Formula  Symmetry  Case  Theory  Remark  Result  observed
BiLiF4  R-3m  -  GGA-PBE  -  ΔHf -2.45 eV/atom  -
MoVN2  P-6m2  (0001) biaxial strain, ε = -0.5%  GGA-PBE  -  density of states within about 0.2 eV of the Fermi energy 0.513 states/eV per atom  -
Ta2O5  Cmmm  -  GGA-PBE  -  average volume per atom 14.0 Å³/atom  Ta2O5 (Pmmm): volume = 12.73 Å³/atom (diffraction)
ordered Sn0.5Ge0.25Si0.25O2  Pmmm  sheared by +1.5% between the [010] and [100] axes  PBE0  -  calculated E_gap 3.69 eV  -
BeMn2Co5C2  P4/mbm  -  GGA-PBE  -  ΔHf -0.01 eV/atom  -
Y2LuO4Cl  P4/mmm  -  GGA-PBE  -  mass density 5.621 g/cm³; ⟨dNN⟩ 2.344 Å; cell length a 3.870 Å; lattice parameter c 8.920 Å; average Lu-site bond length (8 nearest neighbors) 2.354 Å  -
FeTiBa2O6  P4/mmm  in the Sr2TiFeO6 lattice  GGA-PBEsol  -  magnetic moment 0.33 μ_B/atom  -
PtBaP  P213  +3% uniaxial deformation along [111]  GGA-PBEsol  -  density of states within about 0.4 eV of the Fermi energy 0.409 states/eV per atom; E_strain 6.527 meV atom⁻¹; uniaxial stress σ (positive in tension) 3.093 GPa  -
SnZnAc2  Fm-3m  (001) biaxial strain, ε = -1%  GGA-PBEsol  -  density of states within about 0.2 eV of the Fermi energy 0.879 states/eV per atom; mean carrier speed at the Fermi energy 3.635 10⁵ m/s; E_strain 0.824 meV atom⁻¹; average in-plane stress (σxx + σyy)/2 (tensile > 0) -0.395 GPa  -
2H-aluminum phosphide  -  -  HSE03  -  calculated E_gap 2.50 eV  AlP (F-43m): band gap = 2.45 eV (300 K, indirect)
Ni5Co3B4  Amm2  (001) biaxial strain, ε = -1%  GGA-PBE  -  longest center-to-vertex distance in the B coordination polyhedron 2.236 Å; lattice strain perpendicular to the (001) planes 0.852 %  -
MgSe (magnesium selenide)  R3m  -  GGA-PBE  -  ΔHf -1.26 eV/atom  MgSe (rocksalt, Fm-3m): formation enthalpy = -272.3 kJ/mol (298 K)
Sn2NiPtZr2  R3m  -3% uniaxial deformation along [1-100]  r²SCAN  -  calculated lowest direct band-gap energy E_dir 1.123 eV  -
Li2O  Fm-3m  at 8 GPa  GW (G0W0@LDA)  -  calculated E_gap 8.02 eV  Li2O (Fm-3m) at ambient pressure: optical gap = 6.6 eV (optical absorption)
V2ScYSi4S4  I4mm  (001) in-plane biaxial strain of +2.4%, no out-of-plane cell relaxation  RPBE  -  density of states within about 0.4 eV of the Fermi energy 0.479 states/eV per atom  -
matlockite PbFCl  -  -  HSE06@PBE  -  calculated E_gap 4.43 eV  band gap = 5.2 eV (single crystal, reflection spectroscopy)
Zn6SSe4Te  P3m1  -  GGA-PBE  -  mass density 5.014 g/cm³; ⟨dNN⟩ 2.470 Å; cell length a 4.069 Å; lattice parameter c 20.04 Å; average Zn-site bond length (4 nearest neighbors) 2.498 Å  -
InGa3TeSe3  P3m1  -  HSE06+D3(BJ)  -  calculated lowest direct band-gap energy E_dir 0.575 eV  -
ordered CoPtGe0.5Si1.5  Pm  -  PET-OMat-S (machine-learned potential)  without LO-TO splitting  top zone-centre optical mode 397 cm⁻¹  -
ScGe2SbTe5  P3m1  -  r2SCAN+rVV10  doubtful  effective mass of electrons 0.31 m0  -
HgPbI4  R-3m  -  PBE+D3(BJ)  -  average volume per atom 38.7 Å³/atom  -
InNi2Sb  P21  at 16 GPa  GGA-PBE  -  cell length a 4.866 Å; lattice parameter b 4.944 Å; lattice parameter c 4.977 Å; mass density 9.853 g/cm³; ⟨dNN⟩ 2.533 Å; smallest first-neighbour distance of indium 2.561 Å  -
Al9Cu2Ni2Ti2  P3m1  sheared by +1.12% between the [0001] and [11-20] axes  GGA-PBEsol  -  calculated E_gap 0.00 eV  -
stishovite (silica)  -  -1.2% uniaxial deformation along [110]  LDA  -  average volume per atom 7.6 Å³/atom  unstrained SiO2 (P42/mnm): volume = 7.75 Å³/atom (diffraction)